{"formula": "MgZn2Se3 (magnesium zinc selenide)", "sg": "I-4m2", "xc": "WC", "elastic tensor component C33 [GPa]": 73.45, "elastic tensor component C44 [GPa]": 25.05, "νH": 0.344, "vL (polycrystal) [km s⁻¹]": 4.272, "polycrystalline shear wave velocity [km s⁻¹]": 2.081, "ΘD (elastic) [K]": 240.8}
{"formula": "Ca2ZnN2", "sg": "I4/mmm", "case": "-0.8% biaxial strain in the (001) plane", "xc": "DFT-PBEsol", "mean atomic volume [Å³ per atom]": 15.5, "experiment": "unstrained Ca2ZnN2 (I4/mmm): volume 16.26 Å³/atom (diffraction)"}